According to PET-OMAD-S+D3(BJ) (machine-learned potential), CoAsO4 (No. 12) has a volume of 10.4 Å³ per atom.
At the rVV10 level, InGaSb2Se2Te4 (No. 6) shows a lowest optical phonon at the zone centre (negative if imaginary) of 22.79 cm⁻¹.
According to HSE06, ordered Hf0.5Zr0.5Si (No. 38) (on the lattice of HfZrGa2) has a density of states within about 0.2 eV of the Fermi level of 0.248 states/eV per atom and a mean Fermi velocity of 4.965 10⁵ m/s.
At the HSE06 level, CuIn (P63/mmc) (-3% uniaxial strain along [1-100]) shows a calculated band gap of 0.00 eV.
At the HSE06 level, Ta2Mn3Si (No. 166) shows a density of states within about 0.2 eV of the Fermi level of 0.449 states/eV per atom, a spin polarisation near the Fermi level of 34.68 % and a largest spin moment on one atom of 3.644 μB.
According to r²SCAN, β-PbO2 (P42/mnm) (remark: without LO-TO splitting) has a highest zone-center phonon frequency of 640 cm⁻¹. Experiment gives it a highest zone-centre phonon of 653 cm⁻¹ (Raman).
At the PET-OMAD-S (machine-learned potential) level, CuZn2AlS4 (No. 121) shows a shear modulus (Hill average) of 33.84 GPa, a Young's modulus (Hill average) of 89.08 GPa, an elastic constant C11 of 107.7 GPa, an elastic constant C12 of 66.33 GPa, an elastic constant C13 of 67.77 GPa and an elastic constant C33 of 108.6 GPa.
According to GGA-PBEsol, chalcopyrite BeGeN2 has a formation energy of -0.77 eV per atom.